Experiment gives NbN (Fm-3m) a shear modulus of 165 GPa (Voigt average of elastic constants measured by neutron scattering), a Young's modulus of 360 GPa (cubic, 298 K), a Poisson's ratio of 0.26 (sound velocity), a C11 of 608 GPa (295 K, neutron scattering) and a C12 of 134 GPa (295 K, neutron scattering). According to HSEsol, rock salt niobium nitride has an isotropic shear modulus of 161 GPa, an isotropic Young's modulus of 421 GPa, an isotropic Poisson's ratio of 0.307, an elastic constant C11 of 816 GPa, an elastic constant C12 of 138 GPa and an elastic constant C13 of 138 GPa.
At the HSEsol level, Cs2SO4 (Pnma) (remark: without LO-TO splitting) shows a top optical phonon of 1179 cm-1.
Experimentally, In2 S5 Zn2 (R3m) has a band gap of 2.62 eV (IIIa, 300 K, direct, E perpendicular to c, reflection). According to CAM-B3LYP, In2 S5 Zn2 (R3m) (geometry: r2SCAN-rVV10) has a calculated band gap of 3.22 eV.
At the SCAN level, ytterbium hexaboride (Pm-3m) shows a volume of 9.8 Å³/atom.
In the lab, YSb (Fm-3m) shows a formation enthalpy of -53 kcal/mol (NaCl type). At the revPBE+D3 level, rock salt yttrium antimonide shows an energy of formation of -1.22 eV/atom.
At the r²SCAN level, Ba1 Ga2 Ge2 O8 (P2_1/c) (remark: of the electrons alone, at long wavelengths) shows a refractive index of 1.70 and a birefringence of 0.0224.
At the RPBE level, delafossite copper indium oxide (R-3m) (remark: the highest of several in any direction) shows a LO phonon at Γ of 639 cm⁻¹.
In experiments on Sc2O3 (Ia-3), the formation enthalpy is -1909.9 kJ/mol (298 K). According to RPBE, cubic scandium oxide (Ia-3) has an energy of formation of -3.36 eV/atom.
Measurements on EuTe (Fm-3m) find a formation enthalpy of -389.9 kJ/mol (rock-salt, 298 K). According to rVV10, rock-salt EuTe (Fm-3m) has an energy of formation of -1.67 eV/atom.
Experimentally, RbI (Fm-3m) has a shear modulus of 5.02 GPa (rock salt, 300 K, Hill average of measured single-crystal constants, ultrasonic pulse), a Young's modulus of 13 GPa (polycrystal, 298 K), a Poisson's ratio of 0.303 (isotropic average of measured elastic constants), a C11 of 25.85 GPa (rock salt, single crystal) and a C12 of 3.6 GPa (NaCl structure, single crystal, 4.2 K, adiabatic). At the optB86b-vdW level, rock salt rubidium iodide (Fm-3m) shows an isotropic shear modulus of 5.64 GPa, an isotropic Young's modulus of 14.6 GPa, an isotropic Poisson's ratio of 0.297, an elastic constant C11 of 31.9 GPa, an elastic constant C12 of 2.1 GPa and an elastic constant C13 of 2.1 GPa.
When CsPbI3 (Pnma) is measured, a = 10.434, b = 4.79, c = 17.761 Å (293 K, diffraction, on the paper's own axes). According to PBE, gamma-cesium lead iodide has a lattice constant a of 9.117 Å, a lattice constant b of 12.649 Å and a lattice constant c of 8.725 Å.
When InN (P63mc) is measured, the volume is 15.39 Å³/atom (diffraction). At the BLYP level, wurtzite indium nitride (P6_3mc) shows a volume of 16.7 Å³/atom.
Measurements on SrF2 (Fm-3m) find a zone-centre LO phonon of 382 cm⁻¹ (fluorite, 298 K). According to r²SCANh, cubic strontium fluoride (Fm-3m) has a highest phonon at Γ with LO-TO splitting of 392 cm⁻¹ and a LO phonon at Γ of 392 cm⁻¹.
Experimentally, BaZnOS (Cmcm) has a = 3.962, b = 12.854, c = 6.117 Å (240 K, diffraction, on the paper's own axes). At the LAK level, barium zinc oxysulfide (Cmcm) shows a lattice constant a of 3.993 Å, a lattice constant b of 13.105 Å and a lattice constant c of 6.213 Å.
In experiments on Cd1 Cs1 Se3 Y1 (Cmcm), the optical gap is 2.54 eV (for light along the 11.1 Å axis, at an unstated temperature, by optical absorption, on a single crystal). According to QSGW, Cd1 Cs1 Se3 Y1 (Cmcm) (geometry: r2SCAN-rVV10) has a calculated band gap of 4.27 eV.
Experimentally, Gd1 Ni1 (Cmcm) has an ordered moment of 0.12 μB (for Ni, roughly, spin and orbital parts together, opposite to the Gd moments, at 25 K, by x-ray magnetic circular dichroism, on a polycrystal). According to r²SCANh, Gd1 Ni1 (Cmcm) has a spin moment of Gd of 7.21 μB and a spin moment of Ni of 0.24 μB.
Measurements on LaN (Fm-3m) find a = 5.301 Å (diffraction). At the PBE0 level, rock salt lanthanum nitride shows a lattice constant a of 5.290 Å.
As measured, FeCO3 (R-3c) has a C33 of 125 GPa (by Brillouin spectroscopy), a C44 of 41 GPa (by Brillouin spectroscopy) and a C66 of 59 GPa (give or take 3, by Brillouin spectroscopy). At the revPBE+D3 level, siderite (FeCO3) (R-3c) (remark: D3 may have made this false) shows an elastic constant C33 of 131 GPa, an elastic constant C44 of 39.1 GPa and an elastic constant C66 of 59.2 GPa.
When Sb (R-3m) is measured, the shear modulus is 20 GPa (trigonal), the Young's modulus is 77.9 GPa (298 K), the Poisson's ratio is 0.251, the C11 is 99.4 GPa (295 K, quoted from Pace et al.), the C12 is 30.9 GPa (single crystal, 298 K) and the C13 is 29.2 GPa (single crystal, 295 K). According to HSEsol, gray antimony (Sb) has an isotropic shear modulus of 33.0 GPa, an isotropic Young's modulus of 79.2 GPa, an isotropic Poisson's ratio of 0.201, an elastic constant C11 of 111 GPa, an elastic constant C12 of 26.1 GPa and an elastic constant C13 of 25.4 GPa.
According to HSE06, orthorhombic perovskite samarium scandate has an elastic constant C33 of 303 GPa, an elastic constant C44 of 89.0 GPa and an elastic constant C66 of 110 GPa.
At the r²SCANh level, Li2 O6 Te1 W1 (P2_1/c) shows an energy of formation of -1.99 eV/atom.
At the RPBE level, Fe1 La4 S10 Sb2 (Pbcm) shows a calculated least direct gap of 0.05 eV.
According to r²SCAN+D3, manganese bismuth telluride (R-3m) (remark: D3 may have made this false) has a bulk modulus of 32 GPa.
In the lab, Cs1 Cu1 S6 (P-1) shows a band gap of 2.2 eV. At the PBE0 level, Cs1 Cu1 S6 (P-1) (geometry: r2SCAN-rVV10) shows a calculated least direct gap of 2.75 eV.
Experimentally, Rb2CO3 (P21/c) has a volume of 17.97 Å³/atom (diffraction). According to B3LYP, rubidium carbonate (P2_1/c) has a volume of 19.4 Å³/atom.
According to HSE06+D3, potassium trihydrogen selenite (Pbcn) has a volume of 12.9 Å³/atom.
According to G0W0 and the Wannier-Mott model, for the lowest exciton, which may be dark or indirect, orthorhombic cesium lead bromide (geometry: r2SCAN-rVV10) (remark: with the binding by the Wannier–Mott model) has a calculated optical gap of 3.55 eV.
Measurements on Sr2CaWO6 (P21/c) find a volume of 13.84 Å³/atom (293 K, diffraction). At the PBEsol level, double perovskite Sr2CaWO6 (P2_1/c) shows a volume of 13.7 Å³/atom.
Measurements on BaCO3 (Pnma) find a volume of 15.23 Å³/atom (298 K, diffraction). According to HSE06, orthorhombic barium carbonate (Pnma) has a volume of 15.4 Å³/atom.
According to r²SCAN+D4, gadolinium gallium garnet (Gd3Ga5O12) has an energy of formation of -2.82 eV/atom.
At the revPBE level, lutetium monosilicide (Cmcm) shows a volume of 20.4 Å³/atom.
Experimentally, FeB (Pnma) has a volume of 8.23 Å³/atom (300 K, diffraction). According to r²SCAN0, β-FeB (Pnma) has a volume of 8.9 Å³/atom.